We ran DFT (PBEsol) on the (100) surface of BaSrZrTiO6 (I-4) (8.6 Å film) and found that its calculated direct band gap is 2.883 eV. When a neutral single vacancy in trigonal Se (P3221, No. 154) (supercell size: 27 atoms, reference: pure elements) is calculated with DFT-LDA (remark: doubtful: it includes the strain energy of another functional's geometry), the defect formation energy is 1.46 eV. When the (010) surface of MgZnO2 (Cmmm, No. 65) (11.8 Å thick film) is calculated with rigid-ion Morse (force field), the surface energy per unit area is 2.92 J/m2. We ran RPBE on Ca2Cu3O5 (Immm, No. 71) and found that its atomic volume is 12.1 Å^3/atom. When Ga10P8SbAs (Pm, No. 6) is calculated with DFT (PBE), the average bond length from As to its 4 closest atoms is 2.451 Å and the average bond length from Sb to its 4 closest atoms is 2.574 Å. We ran vdW-DF2 on CsKTl2O2 (P-1, No. 2) and found that its direction-averaged hole mass mh (harmonic mean) is 2.808 mₑ and its mixing energy relative to KTlO and CsTlO in the C2/m structure is 11.16 meV atom⁻¹. We ran DFT-LDA on a neutral missing B atom in AlBN2 (Cm, No. 8) (32 atoms per supercell) and found that its net μ_spin per cell is 3 μB and its largest single-site spin moment (m_max) is 0.447 μB. When InGaAl2O6 (Cm) is calculated with DFT-LDA, the atomic volume is 10.7 Å^3/atom. When Ag3Au2Bi (R32) is calculated with DFT (PBEsol), the average DOS within approximately ±0.4 eV of the Fermi level is 0.312 states/eV per atom. When HfZr2SnS8 (Cm, No. 8) is calculated with PET-OMat-S+D3(BJ) (machine-learned potential), the atomic volume is 22.1 Å^3/atom. When the (001) surface of α-Sn (Fd-3m, No. 227) (hydrogen-terminated film, 9.8 Å thick) is calculated with DFT (PBE), the ionisation energy is 4.70 eV. When the (11-20) surface of CdZnTe2 (R3m, No. 160) (4.5 Å thick film) is calculated with PET-OMAD-S (machine-learned potential), the surface energy per unit area is 0.23 J/m2. When a (110)-cut slab of Ba2YNbO6 (~9 Å thick, outermost O replaced by Te) is calculated with DFT (PBEsol), the calculated band gap is 0.00 eV. When Ga2Al3P4As (R3m, No. 160) is calculated with DFT (PBE), the ΔHf is -0.52 eV atom⁻¹. When a 2D sheet of CrCo3O8 (R-3m, No. 166) (number of layers: 1) is calculated with DFT-LDA, the average DOS within approximately ±0.2 eV of the Fermi level is 0.831 states/eV per atom and the largest single-site spin moment (m_max) is 1.169 μB. We ran DFT-LDA on a neutral Nb interstitial in NaLiNb2O6 (R3) (40-atom cell) and found that its net μ_spin per cell is 1 μB and its largest single-site spin moment (m_max) is 0.202 μB. When a neutral Pb vacancy in Pb2AlNbO6 (P4/mmm) (30-atom cell, from the pure elements) is calculated with DFT (PBE) (remark: doubtful: it includes the strain energy of another functional's geometry), the defect formation energy is 3.71 eV. We ran DFT-LDA on MgCdZn2O4 (Pm) and found that its calculated band gap is 0.66 eV. When SrHfZn2 (P4/mmm, No. 123) is calculated with MACE-MPA-0 (machine-learned potential), the bulk modulus B is 50 GPa. We ran SevenNet-0 (machine-learned potential) on Ca at the Sr position (12-fold site) in Ruddlesden–Popper Sr3Ti2O7 (substituted fraction x = 1/12) and found that its ΔE_sub is 0.31 eV. When ZrSnS4 (P2/m, No. 10) is calculated with PET-OMat-S+D3(BJ) (machine-learned potential), the atomic volume is 22.3 Å^3/atom. When a neutral native P interstitial in GaBP2 (P3m1, No. 156) (36 atoms per supercell) is calculated with DFT (PBEsol) (remark: doubtful), the net μ_spin per cell is 0.245 μB and the largest single-site spin moment (m_max) is 0.041 μB. When the (10-10) surface of Sr2MgH6 (P-3m1, No. 164) (18.7 Å thick film) is calculated with DFT (PBEsol), the ionisation energy is 2.80 eV. When neutral As on the Al site in NaCl-type AlAs (54-atom supercell, Al-rich conditions) is calculated with DFT-LDA (remark: doubtful: it includes the strain energy of another functional's geometry), the defect formation energy is 1.28 eV. We ran DFT (PBEsol) on Cl at the S position in HfOS (P213, No. 198) (substituted fraction x = 1/8) and found that its a-axis lattice constant is 5.631 Å, its average distance from the dopant site to its 11 nearest neighbors is 2.883 Å and its change in average atomic volume is 0.069 %. We ran DFT (PBEsol) on ZrN (P63/mmc, No. 194) and found that its atomic volume is 11.7 Å^3/atom. In experiments on ZrN (Fm-3m), the volume is 11.99 Å³/atom (diffraction). We ran DFT-LDA on the (001) surface of B20 MnSi (P213, No. 198) (9.1 Å thick film) and found that its calculated band gap is 0.00 eV. In the lab, bulk MnSi (P213) shows a band gap of 0 eV (a metal, no gap). We ran DFT (PBEsol) on the (0001) surface of beta-Si3N4 (4.4 Å thick film) and found that its calculated direct band gap is 1.394 eV. When bulk Si3N4 (cubic spinel, Fd-3m) is measured, the band gap is 4.8 eV (powder, soft X-ray absorption and emission spectroscopy). We ran DFT (PBEsol) on the (110) surface of CoTi (Pm-3m) (16.6 Å film) and found that its surface energy per unit area is 1.97 J/m2. We ran DFT (PBEsol) on a neutral missing Ni atom in LuNi2Si2 (I4/mmm, No. 139) (in-plane strain: -1% biaxial, plane: (001), cell size: 25 atoms, μi = μi(pure element)) and found that its defect formation energy is 1.60 eV. When the (010) surface of InSe (Pnnm, No. 58) (11.1 Å thick film) is calculated with DFT (PBEsol), the surface energy per unit area is 0.58 J/m2. When Mn at the In position in InAs (P3m1, No. 156) (substituted fraction x = 1/18) is calculated with DFT (PBEsol) (remark: doubtful: the moment doesn't fit the electron count, so bands are partly filled on this k-mesh), the net μ_spin per cell is 3.778 μB and the largest single-site spin moment (m_max) is 3.471 μB.